DFT results

Calculations on CrRh4 (I4/m) (+1% uniaxial strain along [100], other dimensions held) with MGGAC yield a total magnetic moment per atom of 0.3 μB/atom.
With OFR2, we obtain for rhombohedral NaMoCl$_{6}$ (R$\bar{3}$, no. 148) a total magnetic moment per atom of 0.1 μB/atom.
With PBEsol, we obtain for tetragonal CdCoOS (P4/nmm, no. 129) a total magnetic moment per atom of 0.2 μB/atom.
With v2-sregTM, we obtain for cubic Ba$_{2}$RuZnO$_{6}$ (Fm$\bar{3}$m, no. 225) (+1% strain applied along the [111] axis) (remark: not the ground state) a total magnetic moment per atom of 0.2 μB/atom.
Calculations on hexagonal CsNdS$_{2}$ (P6$_{3}$/mmc, no. 194) (P = 2 GPa) with LDA+U yield a total magnetic moment per atom of 0.8 μB/atom.
Calculations on L12 Fe$_{3}$Pt (Pm$\bar{3}$m, no. 221) (under biaxial strain of -2.4% in the (110) plane) with r²SCAN+rVV10 yield a total magnetic moment per atom of 2.3 μB/atom. In the lab, unstrained Fe0.75Pt0.25 (Pm-3m) shows a saturation moment per atom of 2.15 μB.
Calculations on monoclinic Gd$_{3}$CsNa$_{2}$S$_{6}$ (C2/m, no. 12) with B3PW91 yield a total magnetic moment per atom of 1.8 μB/atom.
With PBEsol, we obtain for CuPtF6 (R-3) a total magnetic moment per atom of 0.1 μB/atom.